compound  space group  system  functional  remark  result  measured
tetragonal SiH8  #119  at 1 GPa  evGW0@r2SCAN  -  computed VBM–CBM gap 11.2 eV  -
monoclinic Hf2Ag2ZnF14  #12  at 5 GPa  r2SCAN  doubtful  harmonic mean of the directional hole effective masses 2.227 m0  -
cubic MnCo2In  #225  -  PBEsol+DMFT  -  max. long-lived d moment (PM state) 3.587 μB; max. instantaneous d moment 3.740 μB  -
orthorhombic silicon dioxide  #19  -  non-SCC DFTB (tight binding)  -  atomic volume 14 A^3/atom  volume 15.57 Å³/atom (diffraction)
monoclinic Ba2SrPbTe4  #10  -  LDA  -  ΔH_f -1.5 eV atom⁻¹  -
hexagonal MoNi5  #189  -  PBEsol  -  ΔH_f -0.1 eV atom⁻¹  -
tetragonal Sr2Pd3CuBi4  #115  -2.4% uniaxial strain along [100], other dimensions held  HSE06  -  computed VBM–CBM gap 0.0 eV  -
tetragonal LiBSe2  #122  -0.5% uniaxial strain along [001]  HSE06  -  energy at which optical absorption first reaches 10 per micrometre 4.751 eV; reflectance (589 nm) 17.75 %; refractive index at a wavelength of 589 nm 2.456; absorption index k at 589 nm 0.000; refractive index at a wavelength of 193 nm 3.147; absorption index k at 193 nm 1.767  -
Tl4F3Br  Pmmm  -  HSE06  -  computed lowest direct bandgap 2.608 eV; harmonic mean of the directional hole effective masses 0.393 m0  -
tetragonal GdZn2SiGe  #107  -  r2SCAN  -  net magnetization 1.4 μ_B/atom  -
triclinic C12H4I4O2S4  #2  at 1.5 GPa  r2SCAN+D3(BJ)  -  cell length a 6.710 Å; lattice parameter b 7.226 Å; length of lattice vector c 9.559 Å; D_calc 3.366 g/cm³; average nearest-neighbor distance 1.424 Å; shortest bond length from S to its first coordination sphere 1.715 Å  C12H4I4O2S4 (P-1): a = 7.1, b = 7.729, c = 9.751 Å (single crystal, 300 K, synchrotron single-crystal X-ray diffraction, on the paper's own axes)
tetragonal LiMnAs  #129  -1% biaxial strain in the (100) plane  PBEsol  -  length of lattice vector c 5.978 Å; D_calc 4.611 g/cm³; average nearest-neighbor distance 2.497 Å; shortest bond length from Mn to its first coordination sphere 2.456 Å; longest Mn–neighbour distance in the first coordination sphere 2.465 Å; out-of-plane strain ε_⊥ for the (100) orientation 0.526 %  unstrained LiMnAs (LiMnP type, P4/nmm): density 4.02 g/cm³ (measured density); unstrained LiMnAs (P4/nmm): a = 4.263, c = 6.179 Å (diffraction)
tetragonal Mo3Au2  #139  -  HISS+SOC  -  atomic volume 16 A^3/atom  -
rhombohedral Zr5Al2B3  #166  -  HSE06  -  computed VBM–CBM gap 0.0 eV  -
rhombohedral Mg2YTaO6  #146  -  PBEsol  -  bulk elastic modulus 147 GPa  -
monoclinic C14H4S12  #4  -  LDA  doubtful: it includes the strain energy of another functional's geometry  ΔH_f 0.3 eV atom⁻¹  -
tetragonal WIr5Al4  #123  -  PET-OMat-S (machine-learned potential)  -  ΔH_f -0.8 eV atom⁻¹  -
orthorhombic Ca3Zn  #63  -  BEEF-vdW  doubtful: it includes the strain energy of another functional's geometry  ΔH_f -0.1 eV atom⁻¹  -
hcp Ru  P63/mmc  -0.75% uniaxial strain along [11-20]  OFR2  -  DOS within ~0.2 eV of E_F 0.802 states/eV per atom; mean carrier speed at the Fermi energy 6.530 10⁵ m/s; ΔE vs. the undeformed cell 1.427 meV atom⁻¹; σ_uniaxial (tensile > 0) -4.123 GPa  -
cubic potassium tantalum oxide  #221  +1% biaxial strain in the (110) plane  HSE06  -  electron effective mass 0.40 m0  unstrained KTaO3 (perovskite, Pm-3m): electron mass 0.8 m_e (density-of-states, Seebeck coefficient)
Cd3Zn2Te5  I-4m2  -  HSE06  -  computed lowest direct bandgap 1.815 eV  Zn0.40Cd0.60Te (alloy, F-43m): band gap 1.84 eV (film, 4.5 K, exciton photoluminescence plus binding energy)
orthorhombic TiNb2Ga3  #65  -  r2SCAN  -  DOS within ~0.2 eV of E_F 0.413 states/eV per atom; shear modulus (VRH average) 58.57 GPa; E_Hill 155.3 GPa; ν (Hill average) 0.326; polycrystalline longitudinal sound velocity 5.441 km s⁻¹; transverse sound velocity v_t of the polycrystalline aggregate 2.766 km s⁻¹  -
Ir3Fe3Cu2  Cmmm  -3.6% biaxial strain in the (001) plane  HSE06  -  net magnetization 1.6 μ_B/atom  -
monoclinic Sr4ZnCdO6  #12  at 4 GPa  PET-MAD-S 1.6 (machine-learned potential)  -  atomic volume 15 A^3/atom  -